First-principles data

[DFT-PBEsol] caesium antimonide [Fm-3m, #225], at 2 gigapascals: calculated Eg (direct) = 1.063 eV [measured: Cs3Sb (alloy, Fd-3m) at ambient pressure: band gap = 1.6 eV (300 K)]
[LAK] tetragonal lanthanum oxide chloride, (100) in-plane biaxial strain of +1.5%: calculated Eg (direct) = 4.737 eV
[DFT-PBE] GeSi5C5Sn [R3, #146], (0001) in-plane biaxial strain of +1% (remark: without LO-TO splitting): highest-frequency Γ mode without LO–TO splitting = 749 cm⁻¹
[DFT-PBE] Ti3SiO8 [Cmmm]: volume = 10 Å³/atom
[PET-OMAD-S (machine-learned potential)] B20 CoSi [P213], -0.5% biaxial strain in the (001) plane (remark: without LO-TO splitting): highest-frequency Γ mode without LO–TO splitting = 440 cm⁻¹ [measured: unstrained CoSi (B20 cubic, P213): highest zone-centre phonon = 423.4 cm⁻¹ (single crystal, 40 K, inelastic neutron scattering)]
[PW91] intermetallic Mn3Sn [P63/mmc, #194], alternating spin-up and spin-down (0001) planes: DOS within ~0.2 eV of EF = 0.664 states/eV per atom, maximum spin magnetic moment on a single atom = 1.978 μ_B [measured: Mn3Sn (hexagonal, AB-stacked breathing kagome, P63/mmc): ordered moment = 3 μB (for Mn, neutron diffraction)]
[PET-OMAD-S (machine-learned potential)] wurtzite Si0.5Ge0.5 [P63mc, #186], (11-20) in-plane biaxial strain of -2.4%: lowest zone-center optical phonon frequency (negative if imaginary) = 58.11 cm⁻¹
[GLLB-SC] ordered W0.25Mo0.75O3, isolated sheet: directional harmonic mean hole mass ⟨1/mh*⟩⁻¹ = 1.389 m0
[DFT (LDA)] germanium: volume = 22 Å³/atom [measured: volume = 22.63 Å³/atom (diffraction)]
[RPBE] ordered In0.4Ga0.4Al0.2N [R3m, #160]: directional harmonic mean hole mass ⟨1/mh*⟩⁻¹ = 0.351 m0
[WC] Cd2Zn2S3Se [P3m1]: directional harmonic mean hole mass ⟨1/mh*⟩⁻¹ = 0.312 m0
[PET-OMat-S (machine-learned potential)] Heusler AlFe2V, under uniaxial strain of -1.5% in the [001] direction: lowest zone-center optical phonon frequency (negative if imaginary) = 237.5 cm⁻¹